First-principles data

ZnCuO2 in P-6m2 by HSE03 → maximum local spin moment 0.149 μ_B
HgCo2Ca5 in I4/mcm by GGA-PBE → maximum local spin moment 1.240 μ_B
V3HfO8 in Pm by LAK → maximum local spin moment 1.124 μ_B
ReMo2TiS8 in P3m1, +3% biaxial strain in the (0001) plane, other dimensions held by WC → maximum local spin moment 0.000 μ_B
ZrMn6O8 in R-3m by r²SCAN → maximum local spin moment 4.490 μ_B
MnLaC2 in P41 by GGA-PBE → maximum local spin moment 2.370 μ_B
Cr2VO6 in P42/mnm by r²SCAN → maximum local spin moment 2.530 μ_B
Cs2Rb4Fe2O5 in C2/m by PBE+U → maximum local spin moment 3.650 μ_B
MnCrO4 in P21/m by PBE+U → maximum local spin moment 3.114 μ_B
FeCl2 in C2/m by LDA (remark: not the ground state) → maximum local spin moment 3.401 μ_B [measured: FeCl2 (R-3m): ordered moment = 4.5 μB (for Fe, neutron diffraction)]
cubic perovskite KNiF3 in Pm-3m, +1.2% uniaxial strain along [110] by PBE+U → maximum local spin moment 1.820 μ_B [measured: unstrained KNiF3 (perovskite, Pm-3m): ordered moment = 1.9 μB (for Ni, neutron diffraction)]
FeNa4O3 in Cc, +2% uniaxial strain along [001] by revTPSS → maximum local spin moment 3.362 μ_B